Within PBE0+SOC, β-TaNO (+0.8% isotropic strain within the (010) plane) is found to have a theoretical minimum direct band gap of 4.101 eV. Experiment gives unstrained TaNO (P21/c) a smallest direct gap of 2.67 eV (powder, optical).
Within rVV10, W2Se3Te in P3m1 (+3% biaxial strain in the (0001) plane, other dimensions held) is found to have a theoretical minimum direct band gap of 0.719 eV.
Within HSE12s, RbTcF6 in Fm-3m (+3% biaxial strain in the (110) plane) (remark: doubtful) is found to have a theoretical minimum direct band gap of 2.878 eV.
BaBi2O4 in Cmcm was studied in evGW0@PBEsol, where its theoretical minimum direct band gap equals 2.066 eV.
BiSeO in I4/mmm was studied in r2SCAN, where its theoretical minimum direct band gap equals 0.861 eV.
Ca3Ta2O8 in R-3m was studied in HSE06, where its theoretical minimum direct band gap equals 5.715 eV.
CaMg2Te3 in Immm was studied in HSE06, where its theoretical minimum direct band gap equals 2.384 eV.
trigonal Cs3Sb2Cl9 in P-3m1 (using the Cs3As2Cl9 cell parameters) was studied in HSE06, where its theoretical minimum direct band gap equals 2.963 eV. Measurements on unstrained Cs3Sb2Cl9 (orthorhombic beta phase, Pnma) find an optical gap of 2.98 eV (UV-vis diffuse reflectance).
TlScS2 in P63/mmc was studied in LDA, where its theoretical minimum direct band gap equals 1.533 eV.
GaAlAsBi in P3m1 (on the lattice of GaAlAsSb) was studied in HSE06, where its theoretical minimum direct band gap equals 0.279 eV.
Within HISS, Cs4TlF5 in I4 is found to have a theoretical minimum direct band gap of 6.438 eV.
antifluorite Li2O was studied in HSE06, where its theoretical minimum direct band gap equals 7.058 eV.
Within DD-r²SCANH, MgZn2S2Te in Imm2 is found to have a theoretical minimum direct band gap of 2.731 eV.
WO3 in Pbcn (at 9 GPa) was studied in M08-SO, where its theoretical minimum direct band gap equals 6.033 eV. Experimentally, WO3 (P21/c) at ambient pressure has a smallest direct gap of 3.5 eV (direct optical gap, photoelectrochemical).
LuScO2S in P4mm (using the LaScO2S cell parameters) was studied in r2SCAN, where its theoretical minimum direct band gap equals 3.464 eV.
Within GW (G0W0@r²SCAN), ordered Mg0.25Zn0.75Se0.5Te0.5 in P3m1 is found to have a theoretical minimum direct band gap of 2.025 eV.